Computed values

TiMo3S8 [P-6m2] / rVV10 / bulk elastic modulus 55 GPa
In2GaAs2Sb [Cm], (100) in-plane biaxial strain of -0.8% / DFT (PBEsol) / atomic volume 27.9 Å3/atom
ordered Ge0.625Si0.375 [P3m1], pressure: 1 GPa / DFT (PBE) / atomic volume 22.2 Å3/atom
LaBiSc2O6 [P3m1] / DFT (PBE) / cell length a 3.657 Å / c lattice constant 12.10 Å / ρ 6.325 g cm⁻³ / nearest-neighbor distance averaged over all atoms 2.207 Å / shortest center-to-vertex distance in the La coordination polyhedron 2.349 Å / maximum distance from La to its first-shell neighbors 2.470 Å
α-quartz GeO2 [P3221] / DFT (PBEsol) / atomic volume 13.6 Å3/atom; vs measured: volume = 13.53 Å³/atom (diffraction)
Ge3HfO8 [C2/m] / HSE06@PBE / computed minimum vertical band gap 3.845 eV
PtNiGeSi [Pm] / DFT (PBE) / ΔEf -0.46 eV/atom
ScBN2 [Amm2] / DFT (LDA) / electronic density of states near the Fermi level (within about 0.2 eV) 0.071 states/eV per atom
KNaFeF4 [I4mm], pressure: 3 GPa / DFT (PBEsol) / cell length a 4.051 Å / c lattice constant 11.91 Å / ρ 3.295 g cm⁻³ / nearest-neighbor distance averaged over all atoms 2.086 Å / shortest center-to-vertex distance in the Na coordination polyhedron 2.288 Å / maximum distance from Na to its first-shell neighbors 2.877 Å
silver chromium disulfide [R3m], ↑↓↑↓ spin stacking of (10-10) planes / DFT (PBE) / largest local spin magnetic moment μ_spin 2.961 Bohr magnetons; vs measured: AgCrS2 (R3m): ordered moment = 2.66 μB (for Cr, at 1.5 K, by neutron diffraction, on a powder)
Pt3Ag [Cmmm], [001] axis strained uniaxially by -0.5% / PET-OMat-S (machine-learned potential) / E(ε) − E(0) 0.281 meV/atom / uniaxial normal stress (compression negative) -1.163 GPa
NbRu2IrO8 [Cmm2] / DFT (LDA) / cell length a 6.411 Å / b-axis length 6.538 Å / c lattice constant 6.047 Å / ρ 8.062 g cm⁻³ / nearest-neighbor distance averaged over all atoms 1.945 Å / shortest center-to-vertex distance in the Ru coordination polyhedron 1.913 Å
ferroelectric lithium metatantalate, (0001) in-plane biaxial strain of +2.4% / PET-OMat-S (machine-learned potential) / atomic volume 11.2 Å3/atom; vs measured: unstrained LiTaO3 (R3c): volume = 10.56 Å³/atom (diffraction)
MnCo3PbGa3 [R3] / optB88-vdW (remark: doubtful) / electronic density of states near the Fermi level (within about 0.2 eV) 0.424 states/eV per atom / spin polarization ratio near the Fermi energy -9.96 %
fluorite-type cobalt disilicide / SevenNet-l3i5 (machine-learned potential) / bulk elastic modulus 182 GPa; vs measured: CoSi2 (Fm-3m): bulk modulus = 158 GPa (298 K, 660 A film on Si(100), from fitted C11 and C12, Brillouin scattering)
CoCu [C2/m], [100] axis strained uniaxially by -1.6% / DFT (PBE) / largest local spin magnetic moment μ_spin 1.592 Bohr magnetons / E(ε) − E(0) 0.525 meV/atom / uniaxial normal stress (compression negative) -1.175 GPa